Computed values

hexagonal hafnium diboride; SevenNet-l3i5 (machine-learned potential); G<sub>VRH</sub>: 157.4 GPa; isotropic Young's modulus in the Voigt–Reuss–Hill (VRH) scheme: 391.7 GPa; single-crystal elastic constant C11: 484.4 GPa; single-crystal elastic constant C12: 174.8 GPa; single-crystal elastic constant C13: 130.6 GPa; single-crystal elastic constant C33: 464.9 GPa; vs measured: shear modulus 228 GPa, Young's modulus 500 GPa (polycrystal)